Computed values

Within DFT (r2SCAN), Bi2NiO6 (P42/mnm, No. 136) (remark: without scattering by electrons or spins) is found to have an aa component of the lattice thermal conductivity tensor at room temperature (BTE with r2SCAN force constants) of 9.68 W/m·K, a component of the lattice thermal conductivity tensor along b at room temperature (DFT-r2SCAN, BTE) of 9.68 W/m·K, a κph ∥ c (300 K, BTE, r2SCAN) of 10.01 W/m·K, a Tr(κL)/3 of the isotopically pure material at room temperature (BTE, r2SCAN functional) of 9.81 W/m·K and a r2SCAN Boltzmann-transport lattice thermal conductivity κl along the best-conducting direction at room temperature of 10.01 W/m·K.

Within DFT (r2SCAN), ilmenite-type CdSnO3 is found to have an aa component of the lattice thermal conductivity tensor at room temperature (BTE with r2SCAN force constants) of 9.27 W/m·K, a component of the lattice thermal conductivity tensor along b at room temperature (DFT-r2SCAN, BTE) of 9.27 W/m·K, a κph ∥ c (300 K, BTE, r2SCAN) of 6.43 W/m·K, a r2SCAN BTE mean free path Λ50 at 50% thermal conductivity accumulation at room temperature of 77.6 nm, a Tr(κL)/3 of the isotopically pure material at room temperature (BTE, r2SCAN functional) of 8.44 W/m·K and a four-phonon (4ph) share of scattering among the phonons responsible for heat transport at room temperature from the Peierls–Boltzmann equation in r2SCAN of 8.4 %.

Cd5Te4S (R3m, No. 160) was studied in r2SCAN+rVV10, where its aa component of the lattice thermal conductivity tensor at room temperature (BTE with r2SCAN force constants) equals 3.27 W/m·K, its component of the lattice thermal conductivity tensor along b at room temperature (DFT-r2SCAN, BTE) equals 3.27 W/m·K, its κph ∥ c (300 K, BTE, r2SCAN) equals 2.62 W/m·K, its r2SCAN BTE mean free path Λ50 at 50% thermal conductivity accumulation at room temperature equals 101.0 nm, its Tr(κL)/3 of the isotopically pure material at room temperature (BTE, r2SCAN functional) equals 3.08 W/m·K and its four-phonon (4ph) share of scattering among the phonons responsible for heat transport at room temperature from the Peierls–Boltzmann equation in r2SCAN equals 34.0 %.

Within r2SCAN+rVV10, Mg2Al2Se4S (P-3m1, No. 164) is found to have an aa component of the lattice thermal conductivity tensor at room temperature (BTE with r2SCAN force constants) of 7.73 W/m·K, a component of the lattice thermal conductivity tensor along b at room temperature (DFT-r2SCAN, BTE) of 7.73 W/m·K, a κph ∥ c (300 K, BTE, r2SCAN) of 0.92 W/m·K, a r2SCAN BTE mean free path Λ50 at 50% thermal conductivity accumulation at room temperature of 22.7 nm, a Tr(κL)/3 of the isotopically pure material at room temperature (BTE, r2SCAN functional) of 5.65 W/m·K and a four-phonon (4ph) share of scattering among the phonons responsible for heat transport at room temperature from the Peierls–Boltzmann equation in r2SCAN of 8.2 %.

Ca3Ga2N4 (C2/c, No. 15) was studied in DFT (r2SCAN), where its aa component of the lattice thermal conductivity tensor at room temperature (BTE with r2SCAN force constants) equals 4.40 W/m·K, its component of the lattice thermal conductivity tensor along b at room temperature (DFT-r2SCAN, BTE) equals 4.42 W/m·K, its κph ∥ c (300 K, BTE, r2SCAN) equals 5.26 W/m·K, its r2SCAN BTE mean free path Λ50 at 50% thermal conductivity accumulation at room temperature equals 43.7 nm, its Tr(κL)/3 of the isotopically pure material at room temperature (BTE, r2SCAN functional) equals 4.73 W/m·K and its four-phonon (4ph) share of scattering among the phonons responsible for heat transport at room temperature from the Peierls–Boltzmann equation in r2SCAN equals 10.6 %.

Within DFT (r2SCAN), Cd2GeSe4 (I-42m, No. 121) is found to have an aa component of the lattice thermal conductivity tensor at room temperature (BTE with r2SCAN force constants) of 2.46 W/m·K, a component of the lattice thermal conductivity tensor along b at room temperature (DFT-r2SCAN, BTE) of 2.46 W/m·K, a κph ∥ c (300 K, BTE, r2SCAN) of 3.69 W/m·K, a r2SCAN BTE mean free path Λ50 at 50% thermal conductivity accumulation at room temperature of 78.9 nm, a Tr(κL)/3 of the isotopically pure material at room temperature (BTE, r2SCAN functional) of 2.91 W/m·K and a four-phonon (4ph) share of scattering among the phonons responsible for heat transport at room temperature from the Peierls–Boltzmann equation in r2SCAN of 15.1 %.

CaFe2O4-type CaCo2O4 was studied in DFT (r2SCAN), where its aa component of the lattice thermal conductivity tensor at room temperature (BTE with r2SCAN force constants) equals 18.23 W/m·K, its component of the lattice thermal conductivity tensor along b at room temperature (DFT-r2SCAN, BTE) equals 49.36 W/m·K, its κph ∥ c (300 K, BTE, r2SCAN) equals 19.14 W/m·K, its r2SCAN BTE mean free path Λ50 at 50% thermal conductivity accumulation at room temperature equals 57.7 nm, its Tr(κL)/3 of the isotopically pure material at room temperature (BTE, r2SCAN functional) equals 29.31 W/m·K and its four-phonon (4ph) share of scattering among the phonons responsible for heat transport at room temperature from the Peierls–Boltzmann equation in r2SCAN equals 2.8 %.

Within DFT (r2SCAN), Sc2SnTe4 (C2/m, No. 12) is found to have an aa component of the lattice thermal conductivity tensor at room temperature (BTE with r2SCAN force constants) of 0.85 W/m·K, a component of the lattice thermal conductivity tensor along b at room temperature (DFT-r2SCAN, BTE) of 1.40 W/m·K, a κph ∥ c (300 K, BTE, r2SCAN) of 1.02 W/m·K, a r2SCAN BTE mean free path Λ50 at 50% thermal conductivity accumulation at room temperature of 13.4 nm, a Tr(κL)/3 of the isotopically pure material at room temperature (BTE, r2SCAN functional) of 1.10 W/m·K and a four-phonon (4ph) share of scattering among the phonons responsible for heat transport at room temperature from the Peierls–Boltzmann equation in r2SCAN of 10.7 %.

Within DFT (r2SCAN), RbCuPdSe5 (P21/m, No. 11) is found to have an aa component of the lattice thermal conductivity tensor at room temperature (BTE with r2SCAN force constants) of 1.11 W/m·K, a component of the lattice thermal conductivity tensor along b at room temperature (DFT-r2SCAN, BTE) of 1.31 W/m·K, a κph ∥ c (300 K, BTE, r2SCAN) of 0.56 W/m·K, a r2SCAN BTE mean free path Λ50 at 50% thermal conductivity accumulation at room temperature of 17.4 nm, a Tr(κL)/3 of the isotopically pure material at room temperature (BTE, r2SCAN functional) of 0.99 W/m·K and a four-phonon (4ph) share of scattering among the phonons responsible for heat transport at room temperature from the Peierls–Boltzmann equation in r2SCAN of 11.4 %.

Within DFT (r2SCAN), Hf3MoN6 (Cmc21, No. 36) is found to have an aa component of the lattice thermal conductivity tensor at room temperature (BTE with r2SCAN force constants) of 6.77 W/m·K, a component of the lattice thermal conductivity tensor along b at room temperature (DFT-r2SCAN, BTE) of 4.37 W/m·K, a κph ∥ c (300 K, BTE, r2SCAN) of 7.33 W/m·K, a r2SCAN BTE mean free path Λ50 at 50% thermal conductivity accumulation at room temperature of 46.6 nm, a Tr(κL)/3 of the isotopically pure material at room temperature (BTE, r2SCAN functional) of 6.19 W/m·K and a four-phonon (4ph) share of scattering among the phonons responsible for heat transport at room temperature from the Peierls–Boltzmann equation in r2SCAN of 4.0 %.

Within r2SCAN+rVV10, LiCuIn2Te4 (I-4) is found to have an aa component of the lattice thermal conductivity tensor at room temperature (BTE with r2SCAN force constants) of 5.46 W/m·K, a component of the lattice thermal conductivity tensor along b at room temperature (DFT-r2SCAN, BTE) of 5.46 W/m·K, a κph ∥ c (300 K, BTE, r2SCAN) of 5.45 W/m·K, a r2SCAN BTE mean free path Λ50 at 50% thermal conductivity accumulation at room temperature of 143.6 nm, a Tr(κL)/3 of the isotopically pure material at room temperature (BTE, r2SCAN functional) of 5.53 W/m·K and a four-phonon (4ph) share of scattering among the phonons responsible for heat transport at room temperature from the Peierls–Boltzmann equation in r2SCAN of 21.5 %.

Within r2SCAN+rVV10, Gd3InO6 (R-3) (remark: without scattering by spins) is found to have an aa component of the lattice thermal conductivity tensor at room temperature (BTE with r2SCAN force constants) of 11.94 W/m·K, a component of the lattice thermal conductivity tensor along b at room temperature (DFT-r2SCAN, BTE) of 11.94 W/m·K, a κph ∥ c (300 K, BTE, r2SCAN) of 10.20 W/m·K, a Tr(κL)/3 of the isotopically pure material at room temperature (BTE, r2SCAN functional) of 11.43 W/m·K and a r2SCAN Boltzmann-transport lattice thermal conductivity κl along the best-conducting direction at room temperature of 11.94 W/m·K.

Within DFT (r2SCAN), Sr3P14 (P21/c, No. 14) is found to have an aa component of the lattice thermal conductivity tensor at room temperature (BTE with r2SCAN force constants) of 0.71 W/m·K, a component of the lattice thermal conductivity tensor along b at room temperature (DFT-r2SCAN, BTE) of 0.43 W/m·K, a κph ∥ c (300 K, BTE, r2SCAN) of 0.55 W/m·K, a r2SCAN BTE mean free path Λ50 at 50% thermal conductivity accumulation at room temperature of 6.0 nm, a Tr(κL)/3 of the isotopically pure material at room temperature (BTE, r2SCAN functional) of 0.56 W/m·K and a four-phonon (4ph) share of scattering among the phonons responsible for heat transport at room temperature from the Peierls–Boltzmann equation in r2SCAN of 12.0 %.

K2MgGeTe4 (I-42m, No. 121) was studied in r2SCAN+rVV10, where its aa component of the lattice thermal conductivity tensor at room temperature (BTE with r2SCAN force constants) equals 0.88 W/m·K, its component of the lattice thermal conductivity tensor along b at room temperature (DFT-r2SCAN, BTE) equals 0.88 W/m·K, its κph ∥ c (300 K, BTE, r2SCAN) equals 2.12 W/m·K, its r2SCAN BTE mean free path Λ50 at 50% thermal conductivity accumulation at room temperature equals 16.6 nm, its Tr(κL)/3 of the isotopically pure material at room temperature (BTE, r2SCAN functional) equals 1.32 W/m·K and its four-phonon (4ph) share of scattering among the phonons responsible for heat transport at room temperature from the Peierls–Boltzmann equation in r2SCAN equals 10.5 %.

Within r2SCAN+rVV10, CuPt2Se4 (P2/m, No. 10) (remark: without scattering by electrons) is found to have an aa component of the lattice thermal conductivity tensor at room temperature (BTE with r2SCAN force constants) of 8.43 W/m·K, a component of the lattice thermal conductivity tensor along b at room temperature (DFT-r2SCAN, BTE) of 8.94 W/m·K, a κph ∥ c (300 K, BTE, r2SCAN) of 6.75 W/m·K, a Tr(κL)/3 of the isotopically pure material at room temperature (BTE, r2SCAN functional) of 8.31 W/m·K and a r2SCAN Boltzmann-transport lattice thermal conductivity κl along the best-conducting direction at room temperature of 8.99 W/m·K.

Within r2SCAN+rVV10, MgZnS2 (P-4m2, No. 115) is found to have an aa component of the lattice thermal conductivity tensor at room temperature (BTE with r2SCAN force constants) of 19.18 W/m·K, a component of the lattice thermal conductivity tensor along b at room temperature (DFT-r2SCAN, BTE) of 19.18 W/m·K, a κph ∥ c (300 K, BTE, r2SCAN) of 15.45 W/m·K, a r2SCAN BTE mean free path Λ50 at 50% thermal conductivity accumulation at room temperature of 104.5 nm, a Tr(κL)/3 of the isotopically pure material at room temperature (BTE, r2SCAN functional) of 18.85 W/m·K and a four-phonon (4ph) share of scattering among the phonons responsible for heat transport at room temperature from the Peierls–Boltzmann equation in r2SCAN of 10.1 %.

BiBO3 (P21/c, No. 14) was studied in DFT (r2SCAN), where its aa component of the lattice thermal conductivity tensor at room temperature (BTE with r2SCAN force constants) equals 2.07 W/m·K, its component of the lattice thermal conductivity tensor along b at room temperature (DFT-r2SCAN, BTE) equals 2.10 W/m·K, its κph ∥ c (300 K, BTE, r2SCAN) equals 2.28 W/m·K, its r2SCAN BTE mean free path Λ50 at 50% thermal conductivity accumulation at room temperature equals 12.1 nm, its Tr(κL)/3 of the isotopically pure material at room temperature (BTE, r2SCAN functional) equals 2.08 W/m·K and its four-phonon (4ph) share of scattering among the phonons responsible for heat transport at room temperature from the Peierls–Boltzmann equation in r2SCAN equals 15.4 %.

chalcopyrite ZnSiAs2 (I-42d) was studied in DFT (r2SCAN), where its aa component of the lattice thermal conductivity tensor at room temperature (BTE with r2SCAN force constants) equals 22.56 W/m·K, its component of the lattice thermal conductivity tensor along b at room temperature (DFT-r2SCAN, BTE) equals 22.56 W/m·K, its κph ∥ c (300 K, BTE, r2SCAN) equals 20.80 W/m·K, its r2SCAN BTE mean free path Λ50 at 50% thermal conductivity accumulation at room temperature equals 254.0 nm, its Tr(κL)/3 of the isotopically pure material at room temperature (BTE, r2SCAN functional) equals 22.85 W/m·K and its four-phonon (4ph) share of scattering among the phonons responsible for heat transport at room temperature from the Peierls–Boltzmann equation in r2SCAN equals 10.0 %. In the lab, ZnSiAs2 (I-42d) shows a thermal conductivity of 14 W/(m K) (298 K) and a thermal conductivity of 14 W/(m K) (300 K).

Within DFT (r2SCAN), Cu2WO4 (P-1) is found to have an aa component of the lattice thermal conductivity tensor at room temperature (BTE with r2SCAN force constants) of 1.59 W/m·K, a component of the lattice thermal conductivity tensor along b at room temperature (DFT-r2SCAN, BTE) of 0.92 W/m·K, a κph ∥ c (300 K, BTE, r2SCAN) of 1.22 W/m·K, a r2SCAN BTE mean free path Λ50 at 50% thermal conductivity accumulation at room temperature of 8.8 nm, a Tr(κL)/3 of the isotopically pure material at room temperature (BTE, r2SCAN functional) of 1.21 W/m·K and a four-phonon (4ph) share of scattering among the phonons responsible for heat transport at room temperature from the Peierls–Boltzmann equation in r2SCAN of 17.4 %.

AgInTeSe (I212121) was studied in r2SCAN+rVV10, where its aa component of the lattice thermal conductivity tensor at room temperature (BTE with r2SCAN force constants) equals 0.68 W/m·K, its component of the lattice thermal conductivity tensor along b at room temperature (DFT-r2SCAN, BTE) equals 0.77 W/m·K, its κph ∥ c (300 K, BTE, r2SCAN) equals 0.63 W/m·K, its r2SCAN BTE mean free path Λ50 at 50% thermal conductivity accumulation at room temperature equals 12.2 nm, its Tr(κL)/3 of the isotopically pure material at room temperature (BTE, r2SCAN functional) equals 0.70 W/m·K and its four-phonon (4ph) share of scattering among the phonons responsible for heat transport at room temperature from the Peierls–Boltzmann equation in r2SCAN equals 36.6 %.

Zr2N2S (P63/mmc) was studied in r2SCAN+rVV10, where its aa component of the lattice thermal conductivity tensor at room temperature (BTE with r2SCAN force constants) equals 24.42 W/m·K, its component of the lattice thermal conductivity tensor along b at room temperature (DFT-r2SCAN, BTE) equals 24.42 W/m·K, its κph ∥ c (300 K, BTE, r2SCAN) equals 13.18 W/m·K, its r2SCAN BTE mean free path Λ50 at 50% thermal conductivity accumulation at room temperature equals 42.5 nm, its Tr(κL)/3 of the isotopically pure material at room temperature (BTE, r2SCAN functional) equals 21.65 W/m·K and its four-phonon (4ph) share of scattering among the phonons responsible for heat transport at room temperature from the Peierls–Boltzmann equation in r2SCAN equals 2.7 %.

Within DFT (r2SCAN), CuAlTe2 (I-42d) is found to have an aa component of the lattice thermal conductivity tensor at room temperature (BTE with r2SCAN force constants) of 9.80 W/m·K, a component of the lattice thermal conductivity tensor along b at room temperature (DFT-r2SCAN, BTE) of 9.80 W/m·K, a κph ∥ c (300 K, BTE, r2SCAN) of 9.70 W/m·K, a r2SCAN BTE mean free path Λ50 at 50% thermal conductivity accumulation at room temperature of 149.8 nm, a Tr(κL)/3 of the isotopically pure material at room temperature (BTE, r2SCAN functional) of 10.00 W/m·K and a four-phonon (4ph) share of scattering among the phonons responsible for heat transport at room temperature from the Peierls–Boltzmann equation in r2SCAN of 16.0 %. When CuAlTe2 (I-42d) is measured, the thermal conductivity is 5.6 W/(m K) (300 K, less the electrons' part).

Within DFT (r2SCAN), ilmenite-type LiAsO3 is found to have an aa component of the lattice thermal conductivity tensor at room temperature (BTE with r2SCAN force constants) of 28.57 W/m·K, a component of the lattice thermal conductivity tensor along b at room temperature (DFT-r2SCAN, BTE) of 28.57 W/m·K, a κph ∥ c (300 K, BTE, r2SCAN) of 7.26 W/m·K, a r2SCAN BTE mean free path Λ50 at 50% thermal conductivity accumulation at room temperature of 56.3 nm, a Tr(κL)/3 of the isotopically pure material at room temperature (BTE, r2SCAN functional) of 21.58 W/m·K and a four-phonon (4ph) share of scattering among the phonons responsible for heat transport at room temperature from the Peierls–Boltzmann equation in r2SCAN of 6.3 %.

MgBe2Se3 (Cc, No. 9) was studied in r2SCAN+rVV10, where its aa component of the lattice thermal conductivity tensor at room temperature (BTE with r2SCAN force constants) equals 20.19 W/m·K, its component of the lattice thermal conductivity tensor along b at room temperature (DFT-r2SCAN, BTE) equals 18.97 W/m·K, its κph ∥ c (300 K, BTE, r2SCAN) equals 19.54 W/m·K, its r2SCAN BTE mean free path Λ50 at 50% thermal conductivity accumulation at room temperature equals 150.6 nm, its Tr(κL)/3 of the isotopically pure material at room temperature (BTE, r2SCAN functional) equals 21.75 W/m·K and its four-phonon (4ph) share of scattering among the phonons responsible for heat transport at room temperature from the Peierls–Boltzmann equation in r2SCAN equals 7.0 %.